DFT results

Q: What does r2SCAN meta-GGA give for a tetragonal HfTaC2(001) slab (No. 123)?
A: The surface energy per unit area is 1.9 J m⁻².

Q: What does r2SCAN meta-GGA give for MnFeNi6 (Fm-3m)?
A: The density is 8.75 g/cm3, the ΔE vs. competing phases is -1 meV per atom, the cohesive energy Ec is 4.65 eV/atom and the electronic density of states at the Fermi level N(EF) is 0.44 per eV per atom.

Task: estimate the r²SCAN+rVV10 result for triclinic (C2H6)(CH4)(HCl)2(PBrF2) (No. 1).
Answer: volume per atom 13 Å³/atom

Q: What does r2SCAN meta-GGA give for trigonal K2Pt2Ge (No. 164)?
A: The shear modulus G is 5 GPa and the elastic modulus (E) is 14 GPa.

Task: estimate the r²SCAN+rVV10 result for Zn3TeSe2 (Cc).
Answer: density 5.50 g/cm3, ΔE vs. competing phases 14 meV per atom and cohesive energy Ec 2.88 eV/atom

Task: estimate the r2SCAN meta-GGA result for Ta5C4 (I4/m).
Answer: magnetic moment 0.0 μB/atom

Task: estimate the r²SCAN+DMFT at 600 K with no U on the anions, paramagnetic, from the conductivity under 0.5 eV result for orthorhombic BiRu2O7 (No. 24).
Answer: plasma energy from the DMFT conductivity integrated up to 0.5 eV 3.39 eV

Q: What does r²SCANh give for orthorhombic GaGeSi3As (No. 19)?
A: The theoretical band gap is 1.8 eV.

Q: What does r²SCAN+rVV10 give for tetragonal TlLaW2O8 (No. 82)?
A: The volume per atom is 15 Å³/atom.

Q: What does r2SCAN meta-GGA give for monoclinic SrAc2MoO6 (No. 14)?
A: The shear modulus G is 48 GPa and the elastic modulus (E) is 128 GPa.

Q: What does r²SCAN+rVV10 give for a monoclinic PbSn3O8(100) slab (No. 3)?
A: The surface energy per unit area is 1.9 J m⁻².

Q: What does r2SCAN meta-GGA give for orthorhombic MgZnSiO4 (No. 62)?
A: The density is 4.13 g/cm3, the ΔE vs. competing phases is 27 meV per atom and the cohesive energy Ec is 5.37 eV/atom.

Q: What does HSE06 with independent particles, at long wavelengths give for 2H-molybdenum diselenide (wavelength: 1550)?
A: The n(0) (HSE06, IPA) is 3.47 and the long-wavelength birefringence in the independent-particle approximation with HSE06 bands is 0.757.
Experiment gives it a refractive index of 4.22 and a size of the birefringence of 1.44 (layered, uniaxial, at 1550 nm, optically negative, spectroscopic ellipsometry).

Task: estimate the G0W0@r²SCAN result for monoclinic K2Ge2TaNbO10 (No. 7).
Answer: lowest direct QP gap from one-shot GW starting from r2SCAN 5.94 eV and minimum direct gap minus fundamental gap from G0W0 on top of r2SCAN 0.00 eV

Q: What does r2SCAN meta-GGA give for tetragonal Ti2TaWC4 (No. 119)?
A: The formation energy is -0.7 eV/atom.

Task: estimate the HSE06+D3 result for orthorhombic RbAgCdTe2 (No. 62).
Answer: theoretical Eg^dir 1.30 eV, bandgap calculated with spin–orbit coupling (SOC) 1.16 eV, density 6.17 g/cm3 and ΔE vs. competing phases 18 meV per atom

Task: estimate the r2SCAN meta-GGA result for CuMg2AlS4 (Pmn21).
Answer: magnetic moment 0.0 μB/atom

Task: estimate the r²SCAN+rVV10 result for the (102) surface of Cd2Sb2O4IBr (Pm).
Answer: surface energy per unit area 0.3 J m⁻²

Task: estimate the PBEsol, with the gap widened to HSE06's result for tetragonal vanadium oxyphosphate (VO(PO4)) (No. 85) (carriers: holes).
Answer: high-frequency dielectric constant with the band gap corrected to the HSE06 value 4.0 and static dielectric constant with the band gap corrected to the HSE06 value 12.1

Task: estimate the HSE06 hybrid DFT result for rhombohedral RbSn16Si3Sb3 (No. 160).
Answer: theoretical band gap 0.4 eV

Q: What does rVV10 give for hexagonal In2MoS2 (No. 194)?
A: The volume per atom is 23 Å³/atom.

Q: What does r²SCAN+rVV10 give for rhombohedral Cu4Sn (No. 166)?
A: The volume per atom is 13 Å³/atom.

Task: estimate the r2SCAN meta-GGA result for AsP (Cmc21).
Answer: r2SCAN-calculated ε_inf 15.15

Q: What does an independent-particle absorption spectrum (r²SCAN, shifted to HSE06's gap) give for monoclinic AgMgHgAlO4 (No. 10)?
A: The theoretical offset of the absorption edge above Eg is 0.29 eV, the birefringence Δn at 589 nm is 0.092 and the n at 589 nm is 2.54.